Task: estimate the PBE result for DyV8As5 [Pmmn].
Answer: average volume per atom 16 Å³/atom

As measured, CdSe (P63mc) has a volume of 28.05 Å³/atom (diffraction).
Task: estimate the PBEsol result for wurtzite CdSe.
Answer: average volume per atom 28 Å³/atom

Task: estimate the r2SCAN result for yttrium scandium nitride (YSc2N3) [#139] (+1.6% biaxial strain in the (001) plane).
Answer: average volume per atom 13 Å³/atom

Task: estimate the r2SCAN result for HfCrFe2 [P4/mmm].
Answer: average volume per atom 13 Å³/atom

Task: estimate the PBE result for tungsten molybdenum oxide (W2MoO9) [#65].
Answer: average volume per atom 15 Å³/atom

Task: estimate the PBEsol result for molybdenum chromium nitride (Mo3CrN4) [#10] (+1% biaxial strain in the (001) plane) (remark: doubtful).
Answer: average volume per atom 9 Å³/atom

Q: What does r2SCAN give for scandium gallium nitride (Sc4GaN5) [#160]?
A: The average volume per atom is 14 Å³/atom.

As measured, unstrained AgInSe2 (I-42d) has a volume of 27.27 Å³/atom (diffraction).
Q: What does PET-OMAD-S (machine-learned potential) give for silver indium selenide (AgInSe2) [#129] (-1.5% biaxial strain in the (001) plane)?
A: The average volume per atom is 22 Å³/atom.